DFT results

BaSbO3 (R3, No. 146) / RS-DDH / calculated band gap: 4.00 eV; vs observed: BaSbO3 (breathing-distorted cubic perovskite, Fm-3m): smallest direct gap 2.54 eV (powder, 300 K, diffuse reflectance spectroscopy)
In6GaP4As3 (R3m, No. 160) / r2SCAN / calculated band gap: 0.44 eV
IrAsSe (P2_13, No. 198) / GW (G0W0 from HSE06) / calculated band gap: 2.00 eV
BeCd3S2Se2 (R3m, No. 160), +1% equibiaxial strain in (10-10) / evGW0@r2SCAN / calculated band gap: 1.88 eV
Ga3AlP3As (Amm2) / LDA / calculated band gap: 1.19 eV
Mn4HgSTe4 (R3m, No. 160), using the Mg4HgSTe4 cell parameters / HSE12 / calculated band gap: 1.20 eV
ordered Ga0.6Al0.4P0.6Sb0.4 (Imm2, No. 44), ε_biax = -3% in the (001) plane, all other strains zero / HSE06 / calculated band gap: 0.71 eV
BaSrCo2Ga2Sn4 (Amm2), on the lattice of BaSrPt2Ga2Sn4 / PBEsol / calculated band gap: 0.00 eV
LiNbO3-type ZnTiO3 / HSE06 / calculated band gap: 4.57 eV; vs observed: ZnTiO3 (R-3): band gap 3.06 eV
HfTi5Mo2Ga4 (C2/m) / HSE06 / calculated band gap: 0.00 eV
ScTiRh (P4/nmm), on the lattice of ScTiCu / PBEsol+SOC / calculated band gap: 0.00 eV
ordered Cd0.25Hg0.75Se (P-43m, No. 215) / r2SCAN / calculated band gap: 0.00 eV
MgBeGe2P4 (I-4, No. 82) / HSE06 / calculated band gap: 1.95 eV
YTl2BiSeS3 (Pm, No. 6) / HSE06 / calculated band gap: 1.32 eV
ordered Ti0.5Zr0.5WN2 (Amm2, No. 38), using the TiNbW2N4 cell parameters / AM05 / calculated band gap: 0.00 eV
L12 Fe3Al / HSE06 / calculated band gap: 0.00 eV; vs observed: Fe3Al (Fm-3m): band gap 0 eV (metallic, no gap)
FePTe (P21/c) / HSEsol / calculated band gap: 1.89 eV
TaMoAu2 (Cmmm), on the lattice of TaMoIr2 / r2SCAN-L / calculated band gap: 0.00 eV
Fe4Zn3GaAl4 (Imm2, No. 44) / LDA / calculated band gap: 0.00 eV
TiNbMoCu (F-43m, No. 216) / HSE06 / calculated band gap: 0.00 eV
monoclinic BaBiO3 (C2/m), +2% biaxial strain in the (001) plane, other dimensions held / HSE12s / calculated band gap: 1.00 eV
alpha-GeSe (Pnma), -0.5% uniaxial strain along [010] / sX-LDA / calculated band gap: 1.09 eV; vs observed: unstrained GeSe (Pnma): band gap 1.13 eV (single crystal, room-temperature absorption)
ordered Hg0.75Cd0.25S0.25Se0.75 (R3m, No. 160) / LDA / calculated band gap: 0.00 eV
Sn3SeS5 (R3), -2.25% uniaxial strain along [11-20] / HSE06+D3(BJ) / calculated band gap: 1.85 eV